[LDA] Co4Al3Ge (space group P4/mmm) (remark: doubtful): ΔHf = -0.56 eV atom⁻¹
[r²SCAN] BaMoO4 (space group P21/m) (remark: without LO-TO splitting): highest Γ-point phonon frequency = 913 1/cm; vs measured: BaMoO4 (I41/a): highest zone-centre phonon 892 cm⁻¹ (spontaneous Raman)